Simulation summary

GW (G₀W₀@PBE) predicts that cubic hafnium(IV) oxide (Fm3̄m, cubic) has a calculated lowest direct bandgap of 5.083 eV. In the lab, HfO2 (monoclinic, P21/c) shows a smallest direct gap of 5.61 eV (powder, 300 K, diffuse reflectance).